DFT results

When MgPbSnSe3 [P3m1] is calculated with GW (G₀W₀@r2SCAN), the computed widest gap in the density of states around EF is 0.324 eV and the computed electronic gap between occupied and empty levels is 0.324 eV.

When Bi-site W in BiYMg2O6 [R3] (1 in 4) is calculated with HSE06, the computed widest gap in the density of states around EF is 2.887 eV and the computed electronic gap between occupied and empty levels is 0.000 eV.

When Al5InSb6 [Pm] is calculated with DD-r2SCANH, the computed widest gap in the density of states around EF is 1.756 eV and the computed electronic gap between occupied and empty levels is 1.756 eV.

We ran GFN1-xTB (tight binding) on a neutral interstitial Cu atom in GeSi13 [R3] (28-atom cell) and found that its computed widest gap in the density of states around EF is 0.403 eV and its computed electronic gap between occupied and empty levels is 0.000 eV.

We ran B1WC on Co-site Fe (7-fold site) in Co5Ta4Sb5 [I-4] (1 in 10) and found that its computed widest gap in the density of states around EF is 1.461 eV, its computed electronic gap between occupied and empty levels is 1.461 eV, its total magnetic moment per cell is 1 Bohr magnetons and its maximum spin magnetic moment on a single atom is 1.366 Bohr magnetons.

When tin telluride [Pnma] is calculated with r2SCAN+rVV10, the computed widest gap in the density of states around EF is 0.331 eV and the computed electronic gap between occupied and empty levels is 0.331 eV. In the lab, SnTe (rock-salt, Fm-3m) shows a band gap of 0.3 eV (0 K, direct).

When Na-site Pb (site 2 of 2) in InBiNa2Se4 [P2/m] (8.33% Pb) is calculated with HSE06, the computed widest gap in the density of states around EF is 0.989 eV and the computed electronic gap between occupied and empty levels is 0.000 eV.

When Pb6S2Se3Te [P3m1] is calculated with SCAN, the computed widest gap in the density of states around EF is 0.626 eV and the computed electronic gap between occupied and empty levels is 0.626 eV.

When a neutral Sn-on-Ge antisite (site 8 of 9) in Sn7Ge9 [P1] (32-atom cell) is calculated with r2SCAN0, the computed widest gap in the density of states around EF is 0.308 eV and the computed electronic gap between occupied and empty levels is 0.308 eV.

When Th-site Ta in thorium nitride fluoride [R-3m] (1 in 8) is calculated with HSE06, the computed widest gap in the density of states around EF is 2.582 eV, the computed electronic gap between occupied and empty levels is 0.949 eV, the total magnetic moment per cell is 1 Bohr magnetons and the maximum spin magnetic moment on a single atom is 0.036 Bohr magnetons. As measured, undoped ThNF (R-3m) has a band gap of 3.0 eV (approximate experimental value).

We ran OFR2 on Yb-site Lu in ytterbium(II) bromide [Pbcn] (1 in 8) (remark: doubtful: a missing or small moment may come from starting with too little spin, or none; 4f levels left out) and found that its computed widest gap in the density of states around EF is 4.677 eV and its computed electronic gap between occupied and empty levels is 0.000 eV.

When FeCsF4 [P4/nmm] is calculated with revPBE0 (remark: not the ground state), the computed widest gap in the density of states around EF is 4.523 eV, the computed electronic gap between occupied and empty levels is 4.523 eV and the maximum spin magnetic moment on a single atom is 4.382 Bohr magnetons.